Simulation summary

When Sr2GaSbO6 (P4/mmm) (same cell size and shape as Ba2GaSbO6) is calculated with PBE, the bulk modulus B0 is 98 GPa. When GeSi2O6 (C2) is calculated with PBE (remark: doubtful), the hole effective mass (harmonic mean over directions) is 3.405 m0. We ran PBE on cubic strontium titanate ((001) plane strained biaxially by +4.5%) and found that its energy relative to the unstrained structure is 46.97 meV/atom and its mean in-plane normal stress in the tension-positive convention is 12.56 GPa. When hcp aluminum (P63/mmc) is calculated with PBE+D3(BJ), the density of states N(E) averaged over approximately EF ± 0.2 eV is 0.401 states/eV per atom and the mean carrier speed at the Fermi energy is 14.77 10⁵ m/s. When ZnGePAs (I212121) (-2% [010] uniaxial strain) is calculated with rev-vdW-DF2, the computed minimum direct band gap is 0.370 eV. When brookite titanium dioxide (Pbca) ((010) plane strained biaxially by +0.8%) is calculated with optB88-vdW, the computed energy gap is 2.35 eV. In experiments on unstrained TiO2 (brookite, Pbca), the band gap is 3.0 eV. We ran HSE06@PBE on InGa2P3 (P3m1) (-1% [0001] uniaxial strain) and found that its computed minimum direct band gap is 1.839 eV. When AlBNAs (P-6m2) is calculated with r2SCAN+SOC (remark: doubtful), the hole effective mass (harmonic mean over directions) is 1.028 m0. We ran PBE on wurtzite CdO (P63mc) (+1% biaxial strain in the (11-20) plane) and found that its frequency of the lowest Γ-point optical mode (negative values denote imaginary frequencies) is 48.39 cm⁻¹. When Y4MgZnSe8 (F-43m) (at a pressure of 1 GPa) is calculated with PBE0@PBE, the computed minimum direct band gap is 2.244 eV. We ran PET-OMAD-S (machine-learned potential) on Al5PAs4 (R3m) ((0001) plane strained biaxially by +1%) and found that its atomic volume is 22.7 Å^3/atom. When Li2Pt (P63/mmc) is calculated with PBEsol, the atomic volume is 13.1 Å^3/atom. When Li2Pt (P6/mmm) is measured, the volume is 13.46 Å³/atom (diffraction). When Al3As2Sb (P3m1) is calculated with PBEsol, the C13 is 34.50 GPa, the C33 is 126.9 GPa, the C44 is 30.39 GPa, the Poisson's ratio (Hill) is 0.270, the HV (empirical estimate) is 5.256 GPa and the longitudinal wave speed cL in a polycrystal is 5.321 km/s. When a two-dimensional structure of Hf2S3Se (ΔL/L0 = +3% along the in-plane direction orthogonal to a shortest lattice vector, other dimensions clamped) is calculated with HSE06@PBE, the EA is 4.64 eV. When Li16Nb2N8O (R-3) ((0001) plane strained biaxially by -1.6%) is calculated with PET-OMat-S (machine-learned potential), the atomic volume is 9.6 Å^3/atom. We ran LDA (VWN) on Ta2NbMoP4 (P3m1) and found that its density of states N(E) averaged over approximately EF ± 0.2 eV is 0.315 states/eV per atom. We ran PET-MAD-S 1.6 (machine-learned potential) on PtCoOSe (R3m) and found that its C44 is 54.28 GPa, its Poisson's ratio (Hill) is 0.334, its longitudinal wave speed cL in a polycrystal is 4.941 km/s, its transverse wave speed cT in a polycrystalline solid is 2.469 km/s and its θD from elastic constants is 345.1 K. When Hf3TiSi8 (C222) is calculated with PBE, the density of states N(E) averaged over approximately EF ± 0.4 eV is 0.326 states/eV per atom. We ran PBE on Li7ZrO6 (R3) and found that its density of states N(E) averaged over approximately EF ± 0.4 eV is 0.396 states/eV per atom. We ran LAK on LiAg2PS4 (I-42m) (remark: doubtful: it includes the strain energy of another functional's geometry) and found that its E_f is -0.58 eV per atom. When HfTi3Si4 (Pm) is calculated with r2SCAN, the minimum first-shell distance around Hf is 2.636 Å and the maximum distance from Hf to its first-shell neighbors is 2.867 Å. We ran LDA on NdSn2Pb (P4/mmm) (remark: doubtful) and found that its mean carrier speed at the Fermi energy is 0.810 10⁵ m/s. When CsNiAs2Te7 (C2) is calculated with PBE, the density of states N(E) averaged over approximately EF ± 0.4 eV is 0.505 states/eV per atom. We ran PBEsol on BaAl2B2O7 (R32) (remark: without LO-TO splitting) and found that its top zone-centre optical mode is 1276 cm⁻¹. We ran r2SCAN on stumpflite (PtSb) ((0001) plane strained biaxially by +1%) and found that its lattice strain Δd/d0 of the (0001) planes is -0.843 %. When AlBP2 (P-6m2) is calculated with PBE+D3(BJ), the E_f is 0.49 eV per atom. When CaCuOSe (Pmmm) is calculated with SevenNet-l3i5 (machine-learned potential), the atomic volume is 18.7 Å^3/atom. When PbBr2 (P42/mnm) (+0.5% biaxial strain in the (001) plane) is calculated with HSE06@PBE, the computed energy gap is 3.12 eV. Experiment gives unstrained PbBr2 (Pnma) a band gap of 4.1 eV (8 K, two-photon excitation spectroscopy). We ran PBE on KAlMo2O8 (P-3m1) (+1.2% biaxial strain in the (0001) plane) and found that its lattice strain Δd/d0 of the (0001) planes is -1.020 %. We ran LDA on Ge3C (P3m1) (sheared by +4.5% between the [1-100] and [0001] axes) and found that its density of states N(E) averaged over approximately EF ± 0.2 eV is 0.194 states/eV per atom. We ran LDA on W2S3Se (P-3m1) (P-3m1 ordering, 5% unlike pairs) (remark: doubtful: it includes the strain energy of another functional's geometry) and found that its E_f is -0.91 eV per atom. We ran PBEsol on rock-salt thallium chloride (remark: without LO-TO splitting) and found that its top zone-centre optical mode is 77 cm⁻¹. In the lab, TlCl (CsCl type, Pm-3m) shows a zone-centre TO phonon of 7.5 meV (4 K).